Simulation summary

1. monoclinic Sc12C5S7 (space group C2/m), (101) surface: DFT (r2SCAN) E_surf 0.9 J/m²
2. rhombohedral TiAs2Se2 (space group R-3m): rev-vdW-DF2 calculated bandgap 0.0 eV
3. monoclinic Mg4TiO5 (magnesium titanium oxide) (space group P2/c): r²SCAN+U incompressibility 169 GPa
4. orthorhombic GaAl2N3 (gallium aluminum nitride) (space group Pnnm): hybrid DFT (HSE06) calculated lowest direct bandgap 4.65 eV [experimental value: GaAl2N3 (alloy, P63mc): band gap 4.87 eV (film, optical transmittance and reflectance)]
5. Tl3AsS3 (space group P213), temperature: 300: Boltzmann equation in PET-MAD, on a structure that the potential relaxed and DFT didn't average lattice thermal conductivity at 300 K from the Boltzmann transport equation with a machine-learned potential 0.32 W m⁻¹ K⁻¹, MLIP-BTE lattice thermal conductivity κL in the best-conducting direction at 300 K 0.32 W m⁻¹ K⁻¹, LTC in the most thermally resistive direction at 300 K from the phonon Boltzmann equation with MLIP force constants 0.32 W m⁻¹ K⁻¹, κL anisotropy (max/min) at 300 K from the phonon BTE with an ML potential 1.00, mean phonon thermal conductivity κph at 300 K for isotopically pure material (Boltzmann transport, machine-learned force field) 0.32 W m⁻¹ K⁻¹, avg. phonon linewidth/frequency (300 K, BTE, ML potential) 7.69 %
6. hexagonal TiTaN2 (titanium tantalum nitride) (space group P63/mmc): r²SCAN+rVV10 formation energy -1.7 eV per atom
7. orthorhombic Sn3Ge (tin germanide) (space group Pmc21), temperature: 300, bands: hse06, doping: 20: Boltzmann transport in two models of scattering (r²SCAN's bands fitted to HSE06's, with spin-orbit coupling) two-signed Seebeck coefficient S (T = 300 K) 22 μV/K
8. BeHfO3 (space group R-3c): hybrid DFT (HSE06) calculated lowest direct bandgap 6.78 eV
9. rhombohedral ZnTaWN3 (zinc tantalum tungsten nitride) (space group R3m): r²SCAN+rVV10 D_calc 12.39 g/cm^3, energy relative to competing phases 29 meV per atom, atomization energy per atom 6.23 eV per atom, electronic density of states at the Fermi level N(EF) 0.03 per eV per atom
10. cubic intermetallic Ti2Ni (space group Fd-3m): DFT (r2SCAN) D_calc 5.78 g/cm^3, energy relative to competing phases -10 meV per atom, atomization energy per atom 4.95 eV per atom, electronic density of states at the Fermi level N(EF) 1.07 per eV per atom
11. orthorhombic barium metavanadate (space group Ccce): G0W0 with spin-orbit coupling calculated bandgap 4.2 eV
12. tetragonal intermetallic Ni5Cu2Be5Zn2 (space group P4mm): DFT (r2SCAN) magnetization M 0.0 μ_B/atom
13. hexagonal NaTi2Cl9 (sodium titanium chloride) (space group P63/m), temperature: 300: r²SCAN+U+rVV10 phonon thermal conductivity in the c direction at 300 K from the BTE with r2SCAN+U force constants 0.83 W m⁻¹ K⁻¹
14. trigonal intermetallic Cu5Zn3Al3 (space group P3m1), start: r²SCAN: G0W0@r²SCAN excited-electron lifetime at 2 eV from one-shot GW 19.4 fs, G₀W₀ IMFP for 2 eV electrons 16.6 nm, hot-hole lifetime at 2 eV (G0W0) 13.7 fs, G0W0 hole inelastic mean free path at 2 eV 9.4 nm, G₀W₀ IMFP for 5 eV electrons 3.7 nm
15. monoclinic NiTaVO6 (nickel tantalum vanadium oxide) (space group C2/m): r²SCAN, with HSE06's ε∞ highest phonon frequency at Γ with the non-analytical term correction 903 cm⁻¹, static birefringence 1.82
16. monoclinic Si2TeSe3 (space group C2), (11-2) surface: r²SCAN+rVV10 E_surf 0.6 J/m²
17. hexagonal PdCuGe (palladium copper germanide) (space group P-62m): DFT (r2SCAN) incompressibility 152 GPa
18. orthorhombic GeSb2O5 (space group Cmc21), gap: HSE06, wavelength: 193, period: 100, width: 30, height: 150: an index that was given by hand (remark: with an index that was given by hand) extinction ratio of the wire-grid polariser at a wavelength of 193 nm 40.0 dB, wire-grid polarizer transmittance at 193 nm 29 %, index of refraction of the film at 193 nm 2.16, k (film, λ = 193 nm) 1.09
19. cubic intermetallic LiAu7 (space group Fm-3m): DFT (r2SCAN) formation energy -0.2 eV per atom
20. cubic scandium polonide (space group Fm-3m): DFT (r2SCAN) calculated bandgap 0.0 eV
21. monoclinic Ba2YSb3Te8 (space group P21/m): r²SCAN+rVV10 magnetization M 0.0 μ_B/atom
22. rhombohedral AgZnInF6 (silver zinc indium fluoride) (space group R3): r²SCAN+rVV10 formation energy -2.4 eV per atom
23. Bi(IO3)(SO4) (space group P21/c): r²SCAN+rVV10 formation energy -1.1 eV per atom
24. orthorhombic Li2B (lithium boride) (space group Cmcm): r²SCAN, for the best-conducting or the mean polarisation lowest plasmon energy for the electric field along the most conductive direction or averaged over directions 7.08 eV
25. cubic LiAgSb (lithium silver antimonide) (space group F-43m), (210) surface: DFT (r2SCAN) E_surf 0.6 J/m²
26. orthorhombic Nd14Bi6O15 (neodymium bismuth oxide) (space group Amm2): r²SCAN+rVV10 D_calc 7.63 g/cm^3, energy relative to competing phases 34 meV per atom, electronic density of states at the Fermi level N(EF) 0.12 per eV per atom
27. tetragonal TiNbO4 (titanium niobium oxide) (space group I-4m2): DFT (r2SCAN) energy relative to competing phases 45 meV per atom, electronic density of states at the Fermi level N(EF) 0.44 per eV per atom
28. rhombohedral SnGeSi4 (space group R-3m): DFT (r2SCAN) volume 23 Å3/atom
29. tetragonal BaMnAsF (space group P4/nmm): DFT (r2SCAN) formation energy -2.2 eV per atom
30. monoclinic bismuth ferrite (space group Cc): hybrid DFT (HSE06) calculated lowest direct bandgap 3.70 eV, D_calc 7.60 g/cm^3, energy relative to competing phases 12 meV per atom [experimental value: BiFeO3 (perovskite, R3c): density 8.331 g/cm³ (from unit-cell volume)]
31. RbVCl6 (space group C2/c): a fit to the RPA's screening (on r²SCAN's bands) screening wave vector 1.22 Å⁻¹
32. triclinic NaAu3Ga4S8 (sodium gold gallium sulfide) (space group P1): r²SCANh optical dielectric constant 5.23, minimum optical phonon frequency at q = 0 29 cm⁻¹, highest phonon frequency at Γ with the non-analytical term correction 406 cm⁻¹